DFT results

| crystal | space group | system | method | remark | result | experimental value |
|---|---|---|---|---|---|---|
| MoFe7 | P-6m2 | - | PBEsol+SOC | - | density of states within about 0.2 eV of the Fermi level 1.061 states/eV per atom; largest spin moment on one atom 1.143 μB; largest orbital moment on one atom, in size 0.033 μB | - |
| Ti$_3$MoSi$_4$ | Pm | -4.5% biaxial strain in the (001) plane, other dimensions held | r2SCAN meta-GGA | - | density of states within about 0.2 eV of the Fermi level 0.478 states/eV per atom; energy relative to the unstrained cell 89.06 meV/atom; mean in-plane stress, positive in tension -23.61 GPa | - |
| TiMoTaSe$_6$ | P3m1 | - | rVV10 | - | density of states within about 0.2 eV of the Fermi level 0.500 states/eV per atom; shear modulus (Hill average) 26.73 GPa; Young's modulus (Hill average) 66.51 GPa; elastic constant C11 120.1 GPa; elastic constant C12 23.15 GPa; elastic constant C13 21.00 GPa | - |
| LaZrPd$_6$ | P4/mmm | +1.5% uniaxial strain along [100], other dimensions held | WC | - | density of states within about 0.2 eV of the Fermi level 0.190 states/eV per atom | - |
| HfNb$_2$P | Cmcm | - | r2SCAN meta-GGA | - | density of states within about 0.2 eV of the Fermi level 0.401 states/eV per atom | - |
| MnRhAs | P-62m | spins up-up-down | PBEsol+SOC | - | density of states within about 0.2 eV of the Fermi level 0.906 states/eV per atom; largest spin moment on one atom 3.341 μB; largest orbital moment on one atom, in size 0.021 μB; energy relative to the parallel start 179.5 meV per Mn atom | MnRhAs (hexagonal Fe2P-type, P-62m): ordered moment = 3.55 μB (for Mn, 6 K, neutron diffraction) |
| Al$_3$CdBi | P2$_1$/m | - | AM05 | - | density of states within about 0.2 eV of the Fermi level 0.444 states/eV per atom | - |
| LaNiAs$_2$ | P4/nmm | +2% biaxial strain in the (001) plane, other dimensions held | HSE06 hybrid DFT | - | density of states within about 0.2 eV of the Fermi level 0.381 states/eV per atom; energy relative to the unstrained cell 10.40 meV/atom; mean in-plane stress, positive in tension 3.922 GPa | - |
| Ti2TaW6 | C2/m | - | vdW-DF-cx | - | density of states within about 0.2 eV of the Fermi level 0.831 states/eV per atom | - |
| Ca$_3$Au$_2$AgTl$_3$ | P-62m | -1.5% biaxial strain in the (0001) plane | r2SCAN meta-GGA | doubtful | density of states within about 0.2 eV of the Fermi level 0.537 states/eV per atom; energy relative to the unstrained cell 3.498 meV/atom | - |
| Pt$_7$Cu | Fm-3m | at 5 GPa | rSCAN | - | density of states within about 0.2 eV of the Fermi level 1.153 states/eV per atom | - |
| Bi2Te3-type indium(III) telluride | - | +2.25% shear strain between [1-100] and [11-20] | DFT-LDA | - | density of states within about 0.2 eV of the Fermi level 0.309 states/eV per atom | - |
| Au$_8$Al | C2/m | - | TM | doubtful | density of states within about 0.2 eV of the Fermi level 0.323 states/eV per atom | - |
| Ti5Mo4 | P-3m1 | -2.4% biaxial strain in the (10-10) plane | HSE03 | - | density of states within about 0.2 eV of the Fermi level 0.857 states/eV per atom; energy relative to the unstrained cell 15.95 meV/atom; mean in-plane stress, positive in tension -6.494 GPa | - |
| Fe$_5$Co$_2$Ni | Cmm2 | +2% uniaxial strain along [100] | DFT (PBEsol) | - | density of states within about 0.2 eV of the Fermi level 1.162 states/eV per atom; spin polarisation near the Fermi level -33.94 %; largest spin moment on one atom 2.393 μB; energy relative to the unstrained cell 1.021 meV/atom; uniaxial stress, positive in tension 1.373 GPa | - |
| Mo$_2$AlN | P6$_3$/mmc | on the lattice of Mo2CrN | mBEEF | - | density of states within about 0.2 eV of the Fermi level 0.685 states/eV per atom | - |
| Sr$_2$Rh$_2$GeSi | P4mm | - | r2SCAN meta-GGA | - | density of states within about 0.2 eV of the Fermi level 0.482 states/eV per atom | - |
| AgCu$_4$CoSn$_2$ | Pmm2 | - | DFT (PBEsol) | - | density of states within about 0.2 eV of the Fermi level 0.553 states/eV per atom; spin polarisation near the Fermi level -21.88 %; largest spin moment on one atom 0.523 μB | - |
| Si$_4$CSn$_3$ | Pmm2 | -1% biaxial strain in the (001) plane | DFT (PBEsol) | - | density of states within about 0.2 eV of the Fermi level 0.198 states/eV per atom; energy relative to the unstrained cell 1.733 meV/atom; mean in-plane stress, positive in tension -1.173 GPa | - |
| Ta$_3$Nb$_2$Rh | P4/mmm | -1.5% biaxial strain in the (001) plane | GAM | - | density of states within about 0.2 eV of the Fermi level 0.836 states/eV per atom | - |
| PdAu$_2$AgIn$_2$ | R3m | - | HSE06 hybrid DFT | - | density of states within about 0.2 eV of the Fermi level 0.339 states/eV per atom | - |
| V$_7$Ni | I4/mmm | - | optB86b-vdW | - | density of states within about 0.2 eV of the Fermi level 1.002 states/eV per atom | - |
| L10 TiRh | - | -1% biaxial strain in the (001) plane | r2SCAN-L | - | density of states within about 0.2 eV of the Fermi level 1.231 states/eV per atom; mean Fermi velocity 3.553 10⁵ m/s; energy relative to the unstrained cell 1.622 meV/atom; mean in-plane stress, positive in tension -2.279 GPa | - |
| RhCu$_3$Ag$_2$ | Amm2 | - | r2SCAN meta-GGA | - | density of states within about 0.2 eV of the Fermi level 0.342 states/eV per atom | - |
| Zr$_2$Mo$_2$C$_3$ | R-3m | - | HISS | - | density of states within about 0.2 eV of the Fermi level 0.390 states/eV per atom | - |
| lead(IV) sulfide | P4/nmm | on the lattice of NpS2 | WC | - | density of states within about 0.2 eV of the Fermi level 0.546 states/eV per atom | - |
| ZrMnPd$_6$ | P4/mmm | - | HSE06 hybrid DFT | - | density of states within about 0.2 eV of the Fermi level 0.378 states/eV per atom; spin polarisation near the Fermi level -6.45 %; largest spin moment on one atom 4.475 μB | - |
| ScNbMn$_4$ | P4/mmm | - | DFT (PBEsol) | - | density of states within about 0.2 eV of the Fermi level 1.106 states/eV per atom | - |
| AuIn$_8$ | I4/mmm | - | LDA (VWN) | - | density of states within about 0.2 eV of the Fermi level 0.440 states/eV per atom | - |
| BePbPSb | Cc | on the lattice of BeSnPSb | HSE06 hybrid DFT | - | density of states within about 0.2 eV of the Fermi level 0.038 states/eV per atom | - |
| Sn2N2Se | P63/mmc | - | HSE06 hybrid DFT | - | density of states within about 0.2 eV of the Fermi level 0.079 states/eV per atom | - |
| VTiTaB$_3$ | Imm2 | on the lattice of VTiTaC3 | DFT (PBEsol) | - | density of states within about 0.2 eV of the Fermi level 0.259 states/eV per atom | - |